First-principles data

Formula	Space group	System	Theory	Remark	Result	lab value
Li2VBiO6	R3, No. 146	-	AM05	doubtful	mean electron effective mass 0.58 m_e	-
Sr3CuFe2O6	P4/mmm, No. 123	-	PBEsol	-	calculated band gap 0.0 eV	-
Ga4Al4N7As	Pm, No. 6	at 4.5 GPa	PBEsol+D3(BJ)	-	density of states within about 0.4 eV of the Fermi level 0.056 states/eV per atom	-
InGa3Se2S2	P3m1, No. 156	-	MACE-MPA-0+D3(BJ) (machine-learned potential)	-	volume 25 Å³/atom	-
Mg2TiGeO6	R3, No. 146	-	PBEsol	-	hole mass (harmonic mean over directions) 1.596 m_e	-
Sc3InO6	Pc, No. 7	-	PBEsol	-	volume 11 Å³/atom	-
Ta2ZrC3	I4/mmm, No. 139	-	PBE	-	density of states within about 0.2 eV of the Fermi level 0.294 states/eV per atom	-
Zn2As3I	C2/c, No. 15	-1.5% uniaxial strain along [010]	PBE+D2	-	calculated smallest direct gap 1.211 eV	-
BiSbSe3	-	2D form	PBEsol	-	electron affinity 5.0 eV	-
LiZnNbO4	P4122	+1% biaxial strain in the (100) plane	PBE0@PBE	-	calculated band gap 5.7 eV	-
tin(IV) oxide (SnO2)	P6222, No. 180	-	AM05	doubtful	hole mass (harmonic mean over directions) 6.438 m_e	-
Pt2Ge	P63/mmc	at 10 GPa	PBEsol	-	change in volume -5.163 %	-
BaHgO2	R-3m, No. 166	+1.6% uniaxial strain along [1-100]	PET-MAD-S 1.6 (machine-learned potential)	-	volume 24 Å³/atom	unstrained BaHgO2 (P6322): volume = 20.59 Å³/atom (diffraction)
Hf5C5O2	C2/m	-	PBEsol	-	formation energy -1.4 eV/atom	-
PtNi3Ge4	Pm, No. 6	-	r2SCAN	doubtful: it includes the strain energy of another functional's geometry	formation energy -0.3 eV/atom	-
PbSnCdTe3	I4mm, No. 107	-	PBEsol	-	density 7.436 g/cm³; mean distance to the nearest neighbour 3.027 Å; lattice constant a 4.436 Å; lattice constant c 18.64 Å; mean distance from the Te site to its 6 nearest neighbours 3.127 Å	-
MgHgZn2S4	P3m1	+2.4% biaxial strain in the (0001) plane	HSE06@PBE	-	calculated band gap 1.9 eV	-
zirconium disulphide (ZrS2)	Fm-3m, No. 225	-	PBEsol	-	mean Fermi velocity 3.202 10⁵ m/s; energy relative to the P42/nmc structure 55.57 meV/atom	-
BiSb3S3Te3	R3m	-	r2SCAN+D4	doubtful: it includes the strain energy of another functional's geometry	formation energy -0.2 eV/atom	-
2H-BaMnO3	P63/mmc	-1.5% biaxial strain in the (0001) plane	PBEsol	-	volume 13 Å³/atom	unstrained BaMnO3 (P63/mmc): volume = 13.54 Å³/atom (diffraction)
calcite-type iron(II) carbonate	-	-2% biaxial strain in the (11-20) plane	PBEsol	-	lattice constant a 4.627 Å; lattice constant c 14.59 Å; density 4.184 g/cm³; mean distance to the nearest neighbour 1.444 Å; shortest distance from C to its first shell of neighbours 1.290 Å; longest distance from C to its first shell of neighbours 1.290 Å	unstrained FeCO3 (siderite, R-3c): a = 4.72, c = 15.46 Å (about 95% FeCO3), density = 3.96 g/cm³ (specific gravity)
GaB3N4	Imm2, No. 44	at 3 GPa	GFN1-xTB (tight binding)	-	calculated band gap 0.6 eV	-
GaAl3O6	Cm, No. 8	-	mBJ	-	mean electron effective mass 0.44 m_e	-
scandium orthoaluminate (ScAlO3)	R32, No. 155	-	LDA	doubtful	mean electron effective mass 1.81 m_e	-
ZnIn2Te4	I-4	+1.6% biaxial strain in the (001) plane	HSE06@PBE	-	calculated band gap 1.4 eV	unstrained ZnIn2Te4 (I-4): band gap = 1.4 eV (roughly, a direct gap, at an unstated temperature, by optical absorption)
Hf2CSi	R-3m, No. 166	-2% biaxial strain in the (0001) plane	PBE	doubtful	energy relative to the unstrained cell 10.21 meV/atom	-
WCrO6	P21	+1.8% shear strain between [001] and [100]	PBEsol	-	energy relative to the unstrained cell 0.713 meV/atom; shear stress 0.981 GPa	-
Ba2LaAg5S6	C2/m, No. 12	-1.2% biaxial strain in the (001) plane	PBEsol	-	longest distance from Ag to its first shell of neighbours 2.909 Å; strain normal to the (001) plane 0.963 %	-
Ag2Ni3	R-3m	-	AM05	-	net magnetic moment 0.0 μB/atom	-
Hf8C3N3	C2/m, No. 12	-	PET-OMAD-S (machine-learned potential)	-	shear modulus (Hill average) 121.5 GPa; Young's modulus (Hill average) 304.2 GPa; Poisson's ratio (Hill average) 0.252; longitudinal speed of sound in a polycrystal 5.256 km/s; transverse speed of sound in a polycrystal 3.026 km/s; elastic Debye temperature 420.5 K	-
face-centered cubic elemental rhodium	-	-	rSCAN	-	volume 14 Å³/atom	volume = 13.75 Å³/atom (diffraction)
Ga6N5As	Cm, No. 8	-	r2SCAN	-	mean distance from the Ga site to its first shell of neighbours 1.992 Å	-